[TPSS] In1 Ir2 Mg1 (P4/mmm): mean atomic volume = 16 A^3/atom
[PET-OMat-S (machine-learned potential)] ordered Cs0.5Rb1.5S (P-4m2): mean atomic volume = 42 A^3/atom
[SCAN] Bi1 La1 O6 Ti1 (P312): mean atomic volume = 14 A^3/atom
[optB86b-vdW] O2 Sn1 (P42/nmc): mean atomic volume = 12 A^3/atom [experimental value: O2 Sn1 (P42/mnm): volume = 11.91 Å³/atom (diffraction)]
[PBEsol] As2 Ba1 Ge1 O8 (C2/m), -1% biaxial strain in the (001) plane: mean atomic volume = 14 A^3/atom
[HSE06] Al1 B2 Ga1 Sb4 (Pmm2), +1% biaxial strain in the (001) plane: mean atomic volume = 23 A^3/atom
[SCAN] K2 Te1 (Fm-3m), +3% uniaxial strain along [001]: mean atomic volume = 45 A^3/atom [experimental value: unstrained K2 Te1 (Fm-3m): volume = 46.50 Å³/atom (diffraction)]
[PBEsol] Mg4Hg2Te3S3 (P1): mean atomic volume = 28 A^3/atom
[LDA] I1 O3 Tl1 (R3m): mean atomic volume = 16 A^3/atom
[OFR2] In1 Zr3 (P63/mmc): mean atomic volume = 22 A^3/atom [experimental value: In1 Zr3 (Pm-3m): volume = 22.18 Å³/atom (diffraction)]
[OFR2] Al1 Ga2 Sb3 (I-4m2): mean atomic volume = 29 A^3/atom
[PBEsol] ordered AlP0.6Sb0.4 (R3m): mean atomic volume = 24 A^3/atom
[r2SCAN] Pt4Ta3Nb (I4/mmm): mean atomic volume = 16 A^3/atom
[r2SCAN+D3(BJ)] Pt2 Se6 Zr1 (P-3m1), at 8 GPa: mean atomic volume = 20 A^3/atom
[PBEsol] Ca2Cd2SiGe (Imma): mean atomic volume = 23 A^3/atom
[r2SCAN+rVV10] Co1 Ir1 La1 Ti2 (Cmcm): mean atomic volume = 19 A^3/atom
[HSE06] ordered Sn0.25Si0.25Ge0.5 (Pmm2), -1.6% uniaxial strain along [100]: mean atomic volume = 25 A^3/atom
[MACE-MPA-0 (machine-learned potential)] MnP-type PtSi, +2% uniaxial strain along [001]: mean atomic volume = 15 A^3/atom [experimental value: unstrained PtSi (Pnma): volume = 14.79 Å³/atom (diffraction)]
[r2SCAN] Hg6 Mg1 Te7 (R3m), +0.8% uniaxial strain along [0001]: mean atomic volume = 35 A^3/atom
[SCAN] Ag1 Al1 O4 Si1 (I-4): mean atomic volume = 13 A^3/atom
[HISS] 211 MAX phase V2AlC, -0.5% biaxial strain in the (10-10) plane: mean atomic volume = 11 A^3/atom
[Stillinger-Weber (force field)] Cd3 S2 Te1 (I-4m2): mean atomic volume = 28 A^3/atom
[MACE-MPA-0 (machine-learned potential)] Ag1 Ba2 Cu1 (R3m): mean atomic volume = 41 A^3/atom
[MACE-MPA-0 (machine-learned potential)] InAl4NAs4 (Imm2): mean atomic volume = 21 A^3/atom
[HISS+SOC] Cd4ZnS3Te2 (R3m): mean atomic volume = 28 A^3/atom
[optB88-vdW] As1 Au1 Si1 (R3m): mean atomic volume = 23 A^3/atom
[MS-PBEl] Al2 P1 Ti6 (P-62m): mean atomic volume = 16 A^3/atom
[r2SCAN] Mg1 Na1 O2 Rb1 (C2/c), -1.5% biaxial strain in the (001) plane: mean atomic volume = 16 A^3/atom
[PBEsol] Cu1 Hf1 Pd2 (P4/mmm): mean atomic volume = 15 A^3/atom
[LDA] K2 O8 Pb1 S1 Se1 (R3m): mean atomic volume = 14 A^3/atom
[r2SCAN] Al1 Nb4 Ru3 (P4/mmm): mean atomic volume = 16 A^3/atom
[PBEsol] Be1 S4 Zn3 (P-43m), +1.6% uniaxial strain along [001]: mean atomic volume = 18 A^3/atom